Computed values

According to HSE06+BSE, CaZrSiGeO7 (P1) (-2.4% biaxial strain in the (001) plane) has an E$_B$ of the lowest-lying direct exciton of 0.983 eV, a lowest bright exciton energy of 5.578 eV and a n at 589 nm including e–h interaction of 1.919.
At the HSE06+BSE level, BaAgPO$_4$ (P$\bar{4}$2$_1$m) shows an E$_B$ of the lowest-lying direct exciton of 1.496 eV.
According to HSE06+BSE, MgO (R3m) (on the lattice of ZnO) has an E$_B$ of the lowest-lying direct exciton of 0.523 eV, a lowest bright exciton energy of 4.758 eV and a n at 589 nm including e–h interaction of 1.796. Experiment gives unstrained MgO (Fm-3m) an exciton binding energy of 80 meV and a refractive index of 1.66 (at 4300 nm, 298 K).
According to HSE06+BSE, LiLuS$_2$ (R$\bar{3}$m) (ε$_{biax}$ = -3% in the (0001) plane) (remark: doubtful) has an E$_B$ of the lowest-lying direct exciton of 0.443 eV, a lowest bright exciton energy of 3.486 eV and a n at 589 nm including e–h interaction of 2.687.
According to HSE06+BSE, Ge$_2$Nb$_2$O$_7$ (C2/m) has an E$_B$ of the lowest-lying direct exciton of 0.471 eV and a n at 589 nm including e–h interaction of 2.591.
At the G0W0+BSE level, C$_{12}$H$_{14}$Cl$_2$N$_2$O$_8$ (P$\bar{1}$) shows an E$_B$ of the lowest-lying direct exciton of 1.171 eV and a n at 589 nm including e–h interaction of 1.635.
According to HSE06+BSE, beta-magnesium molybdate (+4.5% strain applied along the [100] axis) has an E$_B$ of the lowest-lying direct exciton of 2.326 eV and a n at 589 nm including e–h interaction of 1.917. In the lab, unstrained MgMoO4 (C2/m) shows a refractive index of 1.83 (powder, at 589 nm, middle principal value, grain immersion in white light).
According to HSE06+BSE, KSc$_2$NbO$_6$ (R3) has an E$_B$ of the lowest-lying direct exciton of 0.896 eV, a lowest bright exciton energy of 4.389 eV, an onset energy of strong light absorption (abs. coeff. 10/μm) of 4.391 eV, an optical reflectance for 589 nm light of 13.96 % and an index of refraction n for 589 nm light of 2.193.
At the G0W0+BSE level, ZrGa$_2$F$_8$ (C2/m) shows an E$_B$ of the lowest-lying direct exciton of 1.505 eV, a lowest bright exciton energy of 5.728 eV and a n at 589 nm including e–h interaction of 1.574.
According to HSE06+BSE, hydrogen chloride (HCl) (Pnma) (pressurized to 1.5 GPa) has an E$_B$ of the lowest-lying direct exciton of 1.296 eV, a lowest bright exciton energy of 6.644 eV and a n at 589 nm including e–h interaction of 1.803.
According to HSE06+BSE, NaAlW2O8 (P-3m1) (on the lattice of InAlW2O8) has an E$_B$ of the lowest-lying direct exciton of 2.866 eV, a lowest bright exciton energy of 3.735 eV, an optical reflectance for 589 nm light of 7.389 % and an index of refraction n for 589 nm light of 1.747. Experimentally, unstrained NaAlW2O8 (orthorhombic) has a refractive index of 1.702 (at 589 nm, greatest principal value).
According to HSE06+BSE, SrB2O3F2 (P31m) has an E$_B$ of the lowest-lying direct exciton of 0.861 eV, a lowest bright exciton energy of 8.217 eV and a n at 589 nm including e–h interaction of 1.663.